First-principles data

[GGA-PBEsol] MoRePSb₃ (Cm): volume = 19.0 Å³/atom
[rMS-RPBEl] titanium indium nitride Ti₇InN₂ (Fm3̄m): volume = 14.7 Å³/atom
[r²SCAN] BeSiSb₂ (Amm2): volume = 24.7 Å³/atom
[MACE-MPA-0 (machine-learned potential)] titanium tungsten nitride TiWN₂ (P3m1) (remark: doubtful: it relaxed to a cell whose proportions differ from the given one's by over 8%): volume = 11.7 Å³/atom
[GGA-PBEsol] PbBa₄SeI₂ (P2/m), biaxially strained by -3% in the (001) plane: volume = 40.2 Å³/atom
[GGA-PBEsol] double perovskite MoNiBa₂O₆: volume = 12.8 Å³/atom; vs experiment: volume = 13.03 Å³/atom (diffraction)
[r²SCAN] magnesium cadmium sulfide MgCdS₂ (P3m1), biaxially strained by +1% in the (101̄0) plane: volume = 24.3 Å³/atom
[r2SCAN+D3(BJ)] C₁₀H₆B₂F₄N₄ (C2/m), at 2 gigapascals: volume = 9.3 Å³/atom; vs experiment: C10H6B2F4N4 (C2/m) at ambient pressure: volume = 10.73 Å³/atom (150 K, diffraction)
[vdW-DF-C09] CdHf₂Mo intermetallic (P4/mmm): volume = 19.3 Å³/atom
[PET-OMAD-S (machine-learned potential)] Au₂Cs₄AsP (Amm2), uniaxial [100] strain of -2.4%: volume = 33.7 Å³/atom
[GGA-PBEsol] Sn₄Ge₃Si₃ (Imm2), biaxially strained by -1.5% in the (001) plane: volume = 25.8 Å³/atom
[MACE-MPA-0 (machine-learned potential)] Ti₈Rh intermetallic (I4/mmm): volume = 16.4 Å³/atom
[GGA-PBEsol] FeIr₃Ga₂ intermetallic (P4/mmm), biaxially strained by +2% in the (110) plane: volume = 13.8 Å³/atom
[GGA-PBEsol] NbZrSiGe (Pmmm), biaxially strained by +0.5% in the (100) plane: volume = 17.1 Å³/atom
[r2SCAN+D3(BJ)] W₃TaS₅Te₃ (P3m1): volume = 20.9 Å³/atom
[PET-OMat-S (machine-learned potential)] gadolinium manganese ruthenium germanide GdMnRuGe₂ (I4̄m2), biaxially strained by +3% in the (001) plane: volume = 18.2 Å³/atom
[MACE-MPA-0 (machine-learned potential)] InGaPAs (Ima2): volume = 25.2 Å³/atom
[BEEF-vdW] Co6NiTa2Ti2 (P3m1): volume = 13.1 Å³/atom
[r²SCAN] yttrium indium gallium phosphide YIn₂Ga₂P₅ (Immm): volume = 19.8 Å³/atom
[r²SCAN] hafnium indium phosphide Hf₂InP (P6₃/mmc), biaxially strained by +0.75% in the (0001) plane: volume = 20.6 Å³/atom
[GGA-PBEsol] zinc hydride ZnH₂ (Pbcn): volume = 8.3 Å³/atom
[HSE12s] 1T-PdSe₂ (P3̄m1), uniaxial [0001] strain of -1.2%: volume = 20.0 Å³/atom; vs experiment: unstrained PdSe2 (Pbca): volume = 21.20 Å³/atom (diffraction)
[PET-MAD-S 1.6 (machine-learned potential)] Zn6S2Se3Te (Pm): volume = 22.6 Å³/atom
[GGA-PBEsol] PbCuAsS4 (C2): volume = 22.5 Å³/atom